r2SCAN predicts that Ta4FeP (P4/mcc, No. 124) (-2.4% (001) biaxial strain) has a density of states N(E) averaged over approximately EF ± 0.4 eV of 0.746 states/eV per atom, an energy difference ΔE with respect to the unstrained lattice of 26.22 meV per atom and a mean in-plane stress σ∥ (positive = tensile) of -11.16 GPa.
r2SCAN gives Zr5Ga6 (Cmmm, No. 65) a density of states N(E) averaged over approximately EF ± 0.4 eV of 0.507 states/eV per atom.
rev-vdW-DF2 predicts that GeSi9C2 (P3m1) has a density of states N(E) averaged over approximately EF ± 0.4 eV of 0.132 states/eV per atom.
PBEsol gives Ti7CoCu8 (Pmm2) (-1.5% uniaxial strain along [001]) a density of states N(E) averaged over approximately EF ± 0.4 eV of 0.685 states/eV per atom, an energy difference ΔE with respect to the unstrained lattice of 1.085 meV per atom and an axial stress under uniaxial loading (tensile positive) of -1.575 GPa.
PBEsol predicts that Sc6Ru3Pd2 (Immm, No. 71) has a density of states N(E) averaged over approximately EF ± 0.4 eV of 0.510 states/eV per atom, a G_Hill of 45.49 GPa, a Hill Young's modulus EH of 121.7 GPa, a Poisson's ratio (Voigt–Reuss–Hill average) of 0.338, a vL (polycrystal) of 5.240 km/s and a transverse sound velocity vt of the polycrystalline aggregate of 2.595 km/s.
PBEsol gives ZrTiVN3 (P3m1, No. 156) a density of states N(E) averaged over approximately EF ± 0.4 eV of 0.545 states/eV per atom.
HSE06 gives Ti4NbW3Cu4 (P-1) (at 2.5 GPa) a density of states N(E) averaged over approximately EF ± 0.4 eV of 0.499 states/eV per atom.
OFR2 gives Pt3SeS3Te2 (P3m1, No. 156) (P3m1 ordered phase, 33% dissimilar pairs) a density of states N(E) averaged over approximately EF ± 0.4 eV of 0.320 states/eV per atom.
r2SCAN+rVV10 predicts that Sb3Al5PAs7 (R3m) has a density of states N(E) averaged over approximately EF ± 0.4 eV of 0.234 states/eV per atom.
r2SCAN+rVV10 gives NbPt3S8 (P-3m1, No. 164) ((0001)-plane biaxial strain: +3.6%, cell clamped out of plane) a density of states N(E) averaged over approximately EF ± 0.4 eV of 0.212 states/eV per atom.
r2SCAN+SOC predicts that BaSrCdLaTe4 (Imma, No. 74) (Imma ordered phase, 100% dissimilar pairs) has a density of states N(E) averaged over approximately EF ± 0.4 eV of 0.575 states/eV per atom.
PBEsol gives U2Co3Si (P6_3/mmc, No. 194) a density of states N(E) averaged over approximately EF ± 0.4 eV of 1.571 states/eV per atom, a near-EF spin polarization of 2.88 % and a maximum local spin moment of 0.103 Bohr magnetons.
HSE06 gives Cu6Sn5 (C2/c) a density of states N(E) averaged over approximately EF ± 0.4 eV of 0.268 states/eV per atom.
r2SCAN predicts that delta3-molybdenum mononitride (under 10 GPa) has a density of states N(E) averaged over approximately EF ± 0.4 eV of 0.361 states/eV per atom.
r2SCAN gives V5C6 (Cmmm, No. 65) (lattice parameters set to V5B6 values) a density of states N(E) averaged over approximately EF ± 0.4 eV of 0.518 states/eV per atom.
r2SCAN+SOC predicts that Ta6Te (C2/c, No. 15) has a density of states N(E) averaged over approximately EF ± 0.4 eV of 0.612 states/eV per atom.
r2SCAN predicts that VSnS3Se (Ima2, No. 46) has a density of states N(E) averaged over approximately EF ± 0.4 eV of 0.458 states/eV per atom, a near-EF spin polarization of 67.02 % and a maximum local spin moment of 1.260 Bohr magnetons.
BLYP predicts that Cu3SbSe4 (Pmm2, No. 25) has a density of states N(E) averaged over approximately EF ± 0.4 eV of 0.554 states/eV per atom.
r2SCAN gives NbMoWReSe8 (Pmm2) a density of states N(E) averaged over approximately EF ± 0.4 eV of 0.399 states/eV per atom.
r2SCAN predicts that Ni6AlGaSi4 (P6/mmm, No. 191) has a density of states N(E) averaged over approximately EF ± 0.4 eV of 0.342 states/eV per atom, a G_Hill of 91.02 GPa, a Hill Young's modulus EH of 232.8 GPa, a single-crystal elastic constant C11 of 299.1 GPa, a single-crystal elastic constant C12 of 122.7 GPa and a single-crystal elastic constant C13 of 92.63 GPa.
r2SCAN predicts that Fe7Pt2Ni5 (P4/mmm, No. 123) has a density of states N(E) averaged over approximately EF ± 0.4 eV of 0.649 states/eV per atom, a near-EF spin polarization of -54.49 % and a maximum local spin moment of 2.989 Bohr magnetons.
TM gives Ti4ZrSe10 (P-3m1, No. 164) (+2.25% shear deformation between [1-100] and [11-20]) a density of states N(E) averaged over approximately EF ± 0.4 eV of 0.329 states/eV per atom.
LAK gives Hf4TaSe5Te5 (P3m1, No. 156) a density of states N(E) averaged over approximately EF ± 0.4 eV of 0.262 states/eV per atom.
HSE06 predicts that FePtSe4 (P2_1/c, No. 14) (lattice parameters set to FeNiSe4 values) has a density of states N(E) averaged over approximately EF ± 0.4 eV of 0.468 states/eV per atom.
mBEEF predicts that Pt2NiZn (Pmmm, No. 47) (spin-paired calculation) has a density of states N(E) averaged over approximately EF ± 0.4 eV of 1.093 states/eV per atom.
N12 predicts that Y3Sc2SiTe5 (C2/m, No. 12) (+1.6% (010) biaxial strain) has a density of states N(E) averaged over approximately EF ± 0.4 eV of 0.338 states/eV per atom.
PBEsol gives Zr2Ti3Ge4 (P2_1/c, No. 14) (under 2 GPa) a density of states N(E) averaged over approximately EF ± 0.4 eV of 0.603 states/eV per atom.
r2SCAN predicts that Cr2PtCu (P4/mmm, No. 123) has a density of states N(E) averaged over approximately EF ± 0.4 eV of 0.914 states/eV per atom and a maximum local spin moment of 3.198 Bohr magnetons.
PBEsol gives MnFe8Co3Pd4 (P4mm, No. 99) a density of states N(E) averaged over approximately EF ± 0.4 eV of 0.954 states/eV per atom, a near-EF spin polarization of -37.66 % and a maximum local spin moment of 2.991 Bohr magnetons.
LDA predicts that Fe2AlB2 (Cmmm, No. 65) (ferromagnetic alignment) has a density of states N(E) averaged over approximately EF ± 0.4 eV of 0.595 states/eV per atom, a near-EF spin polarization of -7.23 % and a maximum local spin moment of 1.044 Bohr magnetons. Experiment gives Fe2AlB2 (Cmmm) an ordered moment of 1.3 μB (for Fe, at 8 K, by neutron diffraction, on a powder).
SOGGA11 predicts that Ag10Te4SeS (C2, No. 5) (under 6 GPa) has a density of states N(E) averaged over approximately EF ± 0.4 eV of 0.371 states/eV per atom.
WC predicts that LaAu2 (Cmmm, No. 65) has a density of states N(E) averaged over approximately EF ± 0.4 eV of 0.719 states/eV per atom.